First-principles data

formula & space group & experiment & theory & remark & atomic volume [Å^3/atom] \\
\hline
zirconium titanium carbide Zr5TiC6 & C2/m, #12 & - & PBEsol & - & 12.3 \\
Cs2Na3Br5 & C2/m & - & PBEsol & - & 34.2 \\
niobium tin sulfide Nb2Sn3S10 & C2/m, #12 & - & PET-MAD-S 1.6+D3(BJ) (machine-learned potential) & - & 22.1 \\
Ba3SrCu2Si4O14 & Cm, #8 & - & HSE06 & - & 14.9 \\
EuFeO3 & Pnma & volume 11.57 Å³/atom (diffraction) & PBEsol & not the ground state & 10.7 \\
CdHg3S3Se & Amm2, #38 & - & PBEsol & - & 26.2 \\
Al4Co4Ni4Cu3Ag & Immm, #71 & - & HSE03 & doubtful & 12.4 \\
iron niobium oxide FeNb2O6 & C2/m, #12 & FeNb2O6 (Pbcn): volume 11.43 Å³/atom (diffraction) & MACE-MPA-0 (machine-learned potential) & - & 13.2 \\
Pt2Se3Te & Pm & - & rVV10 & - & 23.0 \\
perovskite YGaO3 & Pnma & - & PBEsol & - & 10.9 \\
Zr-Co-Zn-Hg compound Zr3Co3ZnHg2 & Amm2, #38 & - & MACE-MPA-0 (machine-learned potential) & - & 17.0 \\
Cu2Au6In & Immm & - & HISS & - & 16.8 \\
strontium calcium oxide SrCa2O3 & P-3m1, #164 & - & rigid-ion Morse (force field) & - & 14.6 \\
Ti-Ta-In compound Ti5TaIn4 & P4/mmm, #123 & - & PBEsol & - & 18.3 \\
Pt-Ni compound Pt5Ni & Pm, #6 & - & EAM (force field) & - & 14.4 \\
NbMoSiGe3 & Amm2 & - & r2SCAN & - & 15.2 \\
Ba-Pd-In compound BaPdIn & P213, #198 & - & r2SCAN & - & 31.4 \\
TaSbO5 & Pmc21, #26 & - & MACE-MPA-0+D3(BJ) (machine-learned potential) & doubtful: the cells may differ in a second way, such as a distortion that only some of them made, so their differences needn't come from the stated change & 14.1 \\
Ta-Ti-Sn-Pb compound Ta2Ti4SnPb & C2, #5 & - & PBEsol & - & 17.9 \\
ordered GaTe0.5S0.5 & P63mc, #186 & - & LDA & - & 24.7 \\
cobalt selenide CoSe & R-3m, #166 & CoSe (P63/mmc): volume 15.12 Å³/atom (diffraction) & LDA & - & 17.3 \\
La5GaSe4 & I4/m & - & MACE-MPA-0 (machine-learned potential) & - & 29.0 \\
Ag-Sn compound Ag3Sn & P63/mmc, #194 & Ag3Sn (Pmmn): volume 18.49 Å³/atom (diffraction) & PBEsol & - & 18.2 \\
lead oxide PbO2 & C2/m, #12 & PbO2 (P42/mnm): volume 13.88 Å³/atom (diffraction) & MACE-MPA-0 (machine-learned potential) & - & 15.4 \\
Rb2K2HClBr2 & P2/m, #10 & - & HSE06 & - & 35.6 \\
Ni-Ag-Sn compound Ni3Ag3Sn2 & R-3m, #166 & - & r2SCAN & - & 16.0 \\
barite-type KBF4 & - & volume 13.97 Å³/atom (diffraction) & r²SCAN+rVV10 & - & 12.9 \\
Sc-Sn compound Sc2Sn & P4/nmm, #129 & - & MACE-MPA-0 (machine-learned potential) & - & 24.0 \\
Ba2Pd6GeAs & R-3m, #166 & - & PBEsol & - & 21.2 \\
W2BC2 & Imm2, #44 & - & PBEsol & - & 9.2 \\
Pb3ZnSSe3 & Amm2 & - & WC & - & 26.6 \\
tin telluride SnTe5 & P2/m, #10 & - & PET-MAD-S 1.6 (machine-learned potential) & - & 32.9 \\